How well do first-principles methods describe Ni3Mo2O8(TeO3) (C2/m)?

Volume: calculated: r2SCAN+U 12.14 Å³/atom; r2SCAN 11.99 Å³/atom | lab: 12.08 Å³/atom (293 K, diffraction)